First-principles data

Task: estimate the r²SCAN result for In2GaAs3 (P3m1) (on the lattice of In2GaP3).
Answer: calculated direct band gap 0.524 eV

Task: estimate the GW (G0W0@PBE) result for Hf3GeO8 (P-4m2).
Answer: calculated direct band gap 2.451 eV

Q: What does HSE06@PBE give for a sheet of Sb2S3 (+1.6% biaxial strain in its plane)?
A: The calculated direct band gap is 2.095 eV.

Task: estimate the r²SCAN result for CsRbSnI6 (F-43m).
Answer: calculated direct band gap 0.182 eV

Task: estimate the HSE06@PBE result for In3GaTeSe3 (P3m1).
Answer: calculated direct band gap 0.604 eV

Task: estimate the HSE06 result for ordered In0.5Ga0.5P (P-4m2, #115) (on the lattice of InGaAs2).
Answer: calculated direct band gap 1.060 eV
When unstrained In0.5Ga0.5P (alloy, F-43m) is measured, the band gap is 1.9 eV (295 K).

Q: What does HSE06@PBE give for zinc-blende AlAs (F-43m, #216) (at 4 GPa)?
A: The calculated direct band gap is 3.004 eV.
In the lab, AlAs (F-43m) at ambient pressure shows a smallest direct gap of 3.02 eV (at room temperature).

Q: What does HSE06@PBE give for Sn2PbSiO8 (P2, #3)?
A: The calculated direct band gap is 2.598 eV.

Task: estimate the HSE06@PBE result for B8 MgTe.
Answer: calculated direct band gap 2.825 eV
In experiments on MgTe (F-43m), the band gap is 3.6 eV.

Task: estimate the r²SCAN+rVV10 result for Ge2SbGaS5 (P3m1, #156).
Answer: calculated direct band gap 0.636 eV

Q: What does LDA give for Al2B3N3P2 (Cm, #8) (at 15 GPa)?
A: The calculated direct band gap is 1.380 eV.

Task: estimate the HSE06@PBE result for MgCdZn2O4 (P3m1) (-2% uniaxial strain along [11-20]).
Answer: calculated direct band gap 1.896 eV

Task: estimate the PBE result for PbZrS3 (Pnma, #62) (-3.6% biaxial strain in the (010) plane).
Answer: calculated direct band gap 1.201 eV

Task: estimate the HSE06@PBE result for Cs2S (P63/mmc, #194).
Answer: calculated direct band gap 3.187 eV

Task: estimate the PBE result for Zn2SSe (P3m1) (-3% biaxial strain in the (0001) plane).
Answer: calculated direct band gap 1.348 eV

Q: What does HSE06@PBE give for ordered Mg0.2Zn0.8O (C2/m, #12) (+0.75% uniaxial strain along [001])?
A: The calculated direct band gap is 3.598 eV.
As measured, Mg0.2Zn0.8O (alloy, Fm-3m) has a smallest direct gap of 4.73 eV (film, abstract says band gap).

Q: What does GW (G0W0@PBE) give for ordered Sn0.125Si0.875 (P-43m, #215)?
A: The calculated direct band gap is 0.634 eV.

Task: estimate the MS2 result for SnTe (P63/mmc, #194) (started as wurtzite).
Answer: calculated direct band gap 0.390 eV
As measured, SnTe (NaCl type, Fm-3m) has a band gap of 0.3 eV.

Q: What does PBE give for ordered Sn0.2Si0.8 (R3m, #160) (+1.5% biaxial strain in the (0001) plane, other dimensions held)?
A: The calculated direct band gap is 0.181 eV.

Q: What does PBE give for Zn5Hg2SeTe6 (Imm2)?
A: The calculated direct band gap is 0.262 eV.

Q: What does PBE give for LiAuCl2 (P3m1, #156)?
A: The calculated direct band gap is 1.283 eV.

Task: estimate the LDA result for rock-salt AgCl (Fm-3m, #225) (+3% uniaxial strain along [001]).
Answer: calculated direct band gap 3.121 eV
In experiments on unstrained AgCl (Fm-3m), the smallest direct gap is 5.1 eV (roughly, at an unstated temperature, from the absorption edge).

Task: estimate the HSE06 result for Janus SnSSe (P3m1, #156) (-0.5% biaxial strain in the (0001) plane).
Answer: calculated direct band gap 1.983 eV

Task: estimate the optB88-vdW result for AsSbSe2Te (R3m, #160).
Answer: calculated direct band gap 0.351 eV

Q: What does SCAN give for K2TeOF4 (Cmcm, #63)?
A: The calculated direct band gap is 5.378 eV.

Q: What does MS2 give for P2Se5 (Fdd2, #43)?
A: The calculated direct band gap is 0.876 eV.

Q: What does HSEsol give for ordered YIn0.5Ga0.5O3 (P-6m2, #187)?
A: The calculated direct band gap is 4.139 eV.

Task: estimate the GW (G0W0@PBE) result for AlN (F-43m).
Answer: calculated direct band gap 5.583 eV
In the lab, AlN (F-43m) shows a smallest direct gap of 5.93 eV (film, spectroscopic ellipsometry).

Q: What does HSE06@PBE give for ordered In0.25Ga0.25Al0.5N (I-4, #82) (at 10 GPa)?
A: The calculated direct band gap is 3.647 eV.

Task: estimate the HSE06@PBE result for beta-Si3N4.
Answer: calculated direct band gap 6.037 eV
Experimentally, Si3N4 (γ, spinel, Fd-3m) has a band gap of 5.05 eV (direct).

Task: estimate the GW (G0W0@PBE) result for CaMgGe (F-43m, #216).
Answer: calculated direct band gap 1.690 eV

Task: estimate the HSE06+D3(BJ) result for ordered In0.5Ga0.5P0.5As0.5 (P3m1, #156) (at 2 GPa).
Answer: calculated direct band gap 0.792 eV